Calculated properties

Crystal & Symmetry & System & Theory & Remark & Result & experiment \\
\hline
Al2SrC2 & Fddd & - & r2SCAN meta-GGA & - & B0 125 GPa & - \\
UCo15Ga16 & Fm-3m & no spin & r2SCAN meta-GGA & - & volumetric mass density 9.50 g cm⁻³; energy of cohesion 3.85 eV atom⁻¹; electronic density of states at the Fermi level N(EF) 0.833 per eV per atom & - \\
Al2Rb3AsSe3 & Pnma & - & HSE06 hybrid DFT & - & calculated direct gap Eg^dir 2.57 eV; calculated SOC-corrected band gap 2.56 eV & - \\
RhPrTe & F-43m & - & HSE06 hybrid DFT & 4f levels left out & calculated energy band gap 1.22 eV & - \\
ZnRhF7 & Imma & - & r2SCAN meta-GGA & the magnetic order is undecided & highest magnetic moment on any atom 0.96 μ_B; magnetization 0.18 T & - \\
β′-MoO3 & - & - & r2SCAN meta-GGA & - & B0 34 GPa & - \\
OsIr2 & Cmcm & - & r2SCAN+rVV10 & - & shear modulus of elasticity 242 GPa; elastic modulus 607 GPa & - \\
SrKPO4 (111) surface & Pnma & - & r2SCAN meta-GGA & - & E_surf 0.69 J/m² & - \\
transjordanite (Ni2P) & - & - & r2SCAN meta-GGA & - & total magnetic moment per atom 0.00 Bohr magnetons per atom & - \\
NbCoO4 & I4_1md & neutral Va_O center, O-rich conditions & r2SCAN meta-GGA & - & ΔEf 3.06 eV & - \\
SnPtCa & P-62m & - & r2SCAN meta-GGA & - & formation enthalpy -0.96 eV atom⁻¹ & - \\
BiIn2O3F3 & P21/c & - & r2SCAN+rVV10 & - & B0 107 GPa & - \\
WSnO4 & Pnma & - & r2SCAN meta-GGA & - & cell volume per atom 19.5 A^3/atom & WSnO4 (Pnna): volume = 13.65 Å³/atom (diffraction) \\
Ta2Hf4AlN8 & I4/mmm & - & r2SCAN meta-GGA & - & total magnetic moment per atom 0.00 Bohr magnetons per atom & - \\
Ni3Co & I4/mmm & - & r2SCAN meta-GGA & - & B0 220 GPa & - \\
ordered Sn0.1Si0.9 & I-4 & - & HSE06 hybrid DFT & - & calculated direct gap Eg^dir 1.75 eV; calculated SOC-corrected band gap 1.08 eV & - \\